Simulation summary

At the DFT-PBEsol level, Mn1 Na2 S4 Sn1 (I-4) (+2% biaxial strain parallel to (001)) (remark: doubtful: it relaxed to a cell whose proportions differ from the given one's by over 8%) shows a highest Gamma-point phonon wavenumber of the calculated cell of 340.3 cm⁻¹, a maximum local spin moment of 4.048 Bohr magnetons, a strain energy per atom of 1.133 meV per atom and an average in-plane normal stress (+ tensile, − compressive) of 0.397 GPa.
According to AM05+U, ordered FrMnBr0.5Cl2.5 (Amm2) (uniaxial [100] strain of +2.4%) (remark: not the ground state) has a net spin moment of 1.00 μB per atom.
According to DFT-r2SCAN, ZrTiZn2Si4 (P4mm) (on the lattice of ZrTiCu2Si4) has an ab-plane electron-phonon resistivity at 300 K of 34.22 uOhm cm, a phonon-limited electrical resistivity ρc at 300 K of 92.59 uOhm cm, a λe-ph of 0.315 and a conduction-electron mean free path at 300 K of 7.378 nm.
At the DFT-r2SCAN level, Ca1 La1 S2 (R-3m) shows a mean density of states in a window of roughly ±0.2 eV centred on EF of 0.395 states/eV per atom, a Fermi velocity averaged over the Fermi surface of 5.516 10⁵ m/s, a direction-averaged Drude plasma frequency of 3.992 eV, a bare in-plane plasma frequency ωp,ab of 4.250 eV, a bare c-axis plasma frequency ωp,c of 3.417 eV and a product of resistivity and electron mean free path, averaged over directions of 19.05 10⁻¹⁶ Ω m².
At the DFT-HSE06 level, CuAlSTe (Cc) (+3% biaxial strain in the (001) plane, other dimensions held) shows a theoretical minimum direct band gap of 2.202 eV.
At the DFT-r2SCAN level, Cr1 Hf1 N3 Zr1 (C2) shows a volume per atom of 11.1 A^3/atom.
At the SevenNet-0 (machine-learned potential) level, F2 H1 Na3 (Immm) (uniaxial [001] strain of -0.8%) shows a strain energy per atom of 0.153 meV per atom and a uniaxial stress (+ tensile, − compressive) of -0.465 GPa.
At the DFT-r2SCAN level, Ga3 P2 Se1 (Immm) shows a volume per atom of 17.8 A^3/atom.
At the DFT-PBEsol level, Cl1 S1 Sr1 Tl1 (R3m) shows a Debye temperature from elastic wave velocities of 157.3 K.
According to DFT-r2SCAN, Hf1 W1 (Fd-3m) has a calculated density of 16.59 g/cm^3, a nearest-neighbor distance averaged over all atoms of 2.866 Å, a lattice parameter a of 6.620 Å and an average of the 8 shortest interatomic distances from the Hf site of 2.866 Å.
At the DFT-r2SCAN level, ordered Al0.5In0.5NbO4 (Cm) shows an average distance between Al and its 6 nearest neighbours of 1.964 Å and an average distance between In and its 6 nearest neighbours of 2.124 Å.
According to DFT-PBEsol, Cd1 Mg2 Sn2 Te5 (R3m) (constrained to the Mg2CdZn2Te5 lattice) (remark: without LO-TO splitting) has a maximum zone-center phonon frequency (no LO-TO splitting) of 334 cm⁻¹.
According to DFT-HSE06, As1 Bi1 Se1 Te2 (R-3m) has a theoretical minimum direct band gap of 0.587 eV and a reciprocal of the direction-averaged inverse hole effective mass of 0.230 m_0.
At the MN15-L level, ordered Mg0.5Cd0.5SnP2 (I-4) shows a reciprocal of the direction-averaged inverse hole effective mass of 0.346 m_0.
According to BLYP, Pb1 Se2 Te2 Zn3 (Amm2) (remark: doubtful: it includes the strain energy of another functional's geometry) has a formation energy from the elements of -0.50 eV/atom.
At the DFT-PBEsol level, Cl4 Pb1 Sr1 (R-3m) (2/2 superlattice) shows a volume per atom of 27.6 A^3/atom.
According to DFT-HSE06, Ca2 Cd1 O6 Se1 (R-3) has a theoretical bandgap of 3.22 eV.
At the TM level, fluorite-type Al2Cu shows a volume per atom of 15.5 A^3/atom. Experiment gives Al2Cu (I4/mcm) a volume of 14.96 Å³/atom (diffraction).
At the r2SCAN+rVV10 level, ordered SnS0.5Se1.5 (P-1) (remark: doubtful) shows an electron band mass of 0.34 m_0.
At the DFT (LDA) level, ordered In0.75Ga0.25P0.25Sb0.75 (Pm) shows a formation energy from the elements of -0.10 eV/atom.
At the DFT-HSE06 level, Ag2 Cu1 Ge1 Te4 (I-42m) shows a volume per atom of 29.5 A^3/atom.
At the DFT-PBEsol level, ilmenite-type MgGeO3 (R-3) (-1.5% biaxial strain parallel to (10-10)) shows a volume per atom of 9.6 A^3/atom. Experimentally, unstrained MgGeO3 (R-3) has a volume of 9.67 Å³/atom (diffraction).
According to DFT-r2SCAN, C2 Cu1 Na1 (P4/mmm) (-2% biaxial strain parallel to (110)) (remark: doubtful) has a direction-averaged optical dielectric constant of 4.776 and an isotropically averaged refractive index n(λ → ∞) of 2.185.
At the PET-OMat-S (machine-learned potential) level, W2Au3Zn (P4/mmm) shows a bulk modulus K of 170 GPa.